crystal & symmetry & case & functional & remark & result & observed \\
\hline
TlCsI2 & R3m & - & r2SCAN & - & mean electronic relative permittivity 3.559; long-wavelength refractive index (mean over directions) 1.887; birefringence (extraordinary less ordinary index) -0.031 & - \\
CaSn$_2$ & P-3m1 & - & optPBE-vdW & without LO-TO splitting & highest zone-center phonon frequency 149 cm⁻¹ & - \\
Cs$_2$Na$_2$HgP$_2$ & R-3m & - & PET-OMat-S+D3(BJ) (machine-learned potential) & without LO-TO splitting & highest zone-center phonon frequency 333 cm⁻¹ & - \\
β-Lu$_2$Si$_2$O$_7$ & - & - & DD-r2SCANH & - & calculated smallest direct gap 8.257 eV & optical gap 7.15 eV (10 K, exciton peak in synchrotron VUV luminescence excitation) \\
LaLuO$_3$ & Pnma & -2% uniaxial strain along [100] & r2SCAN & - & lattice constant a 5.889 Å; lattice constant b 8.423 Å; lattice constant c 5.857 Å; density 8.273 g/cm³; mean distance to the nearest neighbour 2.234 Å; shortest distance from O to its first shell of neighbours 2.188 Å & - \\
SrCaCd2 & Fm-3m & - & PBEsol & - & elastic constant C44 25.02 GPa; Drude plasma energy (mean over directions) 5.096 eV; resistivity times mean free path, ρλ (mean over directions) 12.98 10⁻¹⁶ Ω m²; Poisson's ratio (Hill average) 0.266; longitudinal speed of sound in a polycrystal 3.310 km/s; transverse speed of sound in a polycrystal 1.870 km/s & - \\
Zr$_3$TaNi$_2$ & Fmm2 & - & HSEsol & - & volume 16.9 Å³ per atom & - \\
Zn$_2$ZrO$_4$ & Imma & - & HISS & - & volume 11.7 Å³ per atom & - \\
L12 FePt$_3$ & Pm-3m & +3% uniaxial strain along [110], other dimensions held & HSE06 & not the ground state & lowest optical phonon at the zone centre (negative if imaginary) 96.14 cm⁻¹ & - \\
Sr$_2$RuGa & R3m & -0.75% biaxial strain in the (0001) plane & r2SCAN & - & density of states within about 0.2 eV of the Fermi level 0.758 states/eV per atom; mean Fermi velocity 4.020 10⁵ m/s; energy relative to the unstrained cell 1.139 meV/atom; mean in-plane stress, positive in tension -0.874 GPa & - \\
NiCuGa & Amm2 & - & OFR2 & - & formation energy -0.16 eV per atom & - \\
BiAuF$_6$ & Fm-3m & - & SOGGA & - & volume 20.0 Å³ per atom & - \\